C5Si4Ti [R3m]; PET-MAD-S 1.6+D3(BJ) (machine-learned potential) (remark: without LO-TO splitting); maximum zone-center phonon frequency (no LO-TO splitting): 903 1/cm
hexagonal CW [P-6m2], (0001)-plane biaxial strain: -1.5%; PBE (remark: without LO-TO splitting); maximum zone-center phonon frequency (no LO-TO splitting): 621 1/cm
YPtSb [F-43m]; LDA (remark: without LO-TO splitting); maximum zone-center phonon frequency (no LO-TO splitting): 191 1/cm
AsBC2 [Pmm2]; PET-MAD-S 1.6 (machine-learned potential) (remark: without LO-TO splitting); maximum zone-center phonon frequency (no LO-TO splitting): 985 1/cm
GePd6Si2 [P-6]; PET-MAD-S 1.6 (machine-learned potential) (remark: without LO-TO splitting); maximum zone-center phonon frequency (no LO-TO splitting): 357 1/cm
matlockite (ClFPb) [P4/nmm], -2.25% (001) biaxial strain, out-of-plane dimension fixed; PBEsol (remark: without LO-TO splitting); maximum zone-center phonon frequency (no LO-TO splitting): 300 1/cm
ReO3-type O3W, -3% [110] uniaxial strain; PBE (remark: without LO-TO splitting); maximum zone-center phonon frequency (no LO-TO splitting): 619 1/cm
SnCO4 [I-4], -2.4% biaxial strain in the (001) plane; PBE (remark: without LO-TO splitting); maximum zone-center phonon frequency (no LO-TO splitting): 952 1/cm
tetradymite-type Sb2SeTe2 [R-3m], +2% biaxial strain in the (0001) plane, other dimensions held; LDA (remark: without LO-TO splitting); maximum zone-center phonon frequency (no LO-TO splitting): 174 1/cm; vs measured: unstrained Sb2SeTe2 (rhombohedral tetradymite-type, R-3m): highest zone-centre phonon 168 cm⁻¹ (300 K, polarised micro-Raman)
InGaSe2 [P4/mmm], +4.5% biaxial strain in the (001) plane; vdW-DF-cx (remark: without LO-TO splitting); maximum zone-center phonon frequency (no LO-TO splitting): 182 1/cm
HfSe4Ta, 2D form; PET-OMat-S (machine-learned potential) (remark: without LO-TO splitting); maximum zone-center phonon frequency (no LO-TO splitting): 237 1/cm
HgZn4S5 [R3m]; PBEsol (remark: without LO-TO splitting); maximum zone-center phonon frequency (no LO-TO splitting): 339 1/cm
LiBaAs [P-6m2], +2.4% biaxial strain in the (0001) plane; RPBE (remark: without LO-TO splitting); maximum zone-center phonon frequency (no LO-TO splitting): 305 1/cm
WC-type CV; MACE-MPA-0 (machine-learned potential) (remark: without LO-TO splitting); maximum zone-center phonon frequency (no LO-TO splitting): 502 1/cm
MgO [P42/mnm]; LDA (remark: without LO-TO splitting); maximum zone-center phonon frequency (no LO-TO splitting): 624 1/cm; vs measured: MgO (rocksalt, Fm-3m): highest zone-centre phonon 396.5 cm⁻¹ (single crystal, 295 K, infrared reflectance)
BBiPd6Zn [P-6]; SevenNet-l3i5 (machine-learned potential) (remark: without LO-TO splitting); maximum zone-center phonon frequency (no LO-TO splitting): 425 1/cm
ScInAl2N4 [P3m1]; r2SCAN (remark: without LO-TO splitting); maximum zone-center phonon frequency (no LO-TO splitting): 777 1/cm
Pd2TiZn [Fm-3m]; PET-OMAD-S (machine-learned potential) (remark: without LO-TO splitting); maximum zone-center phonon frequency (no LO-TO splitting): 212 1/cm
CSeZn3 [P3m1]; MACE-MPA-0 (machine-learned potential) (remark: without LO-TO splitting); maximum zone-center phonon frequency (no LO-TO splitting): 325 1/cm
WMoO6 [P4/mmm]; PBE (remark: without LO-TO splitting); maximum zone-center phonon frequency (no LO-TO splitting): 899 1/cm
GeHf5N8 [Pm]; PET-OMAD-S+D3(BJ) (machine-learned potential) (remark: without LO-TO splitting); maximum zone-center phonon frequency (no LO-TO splitting): 886 1/cm
α-quartz O2Si, (0001)-plane biaxial strain: +1.5%; non-SCC DFTB (tight binding) (remark: without LO-TO splitting); maximum zone-center phonon frequency (no LO-TO splitting): 1185 1/cm; vs measured: unstrained O2Si (P3221): highest zone-centre phonon 1157 cm⁻¹ (1.5 K, infrared reflectivity fit)
FePtNi2 [Pmm2]; SevenNet-0 (machine-learned potential) (remark: without LO-TO splitting); maximum zone-center phonon frequency (no LO-TO splitting): 232 1/cm
α-GaLiO2 [R-3m], -1.5% [0001] uniaxial strain; PET-OMat-S (machine-learned potential) (remark: without LO-TO splitting); maximum zone-center phonon frequency (no LO-TO splitting): 560 1/cm